First-principles data

In the lab, CF4 (C2/c) at ambient pressure shows a volume of 13.32 Å³/atom (diffraction). According to LDA, alpha-tetrafluoromethane (pressure: 1 GPa) (remark: doubtful: the pseudopotential, basis or grid may have caused an error) has a cell volume per atom of 10 Å^3/atom.

According to r2SCAN, Cd2BeSe3 (space group P3m1) has a cell volume per atom of 25 Å^3/atom.

At the vdW-DF2 level, BaSrZn2SiGa (space group P3m1) shows a cell volume per atom of 29 Å^3/atom.

At the HSE06 level, NiW2 (space group I4/mcm) shows a cell volume per atom of 14 Å^3/atom.

According to PBEsol, In2AlP2As (space group P3m1) has a cell volume per atom of 25 Å^3/atom.

At the PBEsol0+SOC level, Sn2HgMgAs3P (space group P1) ((001) biaxial strain, ε = +1.5%) shows a cell volume per atom of 27 Å^3/atom.

According to PBEsol, GaK2F5 (space group P4/mmm) has a cell volume per atom of 17 Å^3/atom.

According to r2SCAN+D3(BJ), ZnAlCu2Mg8 (space group P422) (+0.5% [001] uniaxial strain) has a cell volume per atom of 18 Å^3/atom.

At the PBEsol level, YK2O6I (space group Fm-3m) ((001) biaxial strain, ε = +1%) shows a cell volume per atom of 14 Å^3/atom.

According to PBEsol, Nb3VC2Si2 (space group Pm) has a cell volume per atom of 13 Å^3/atom.

At the HSE06 level, AuPtLa2 (space group R-3m) shows a cell volume per atom of 29 Å^3/atom.

In the lab, unstrained MgCaC2O6 (R-3) shows a volume of 10.69 Å³/atom (diffraction). At the vdW-DF3-opt1 level, dolomite MgCaC2O6 (space group R-3) (+1.5% [0001] uniaxial strain) shows a cell volume per atom of 11 Å^3/atom.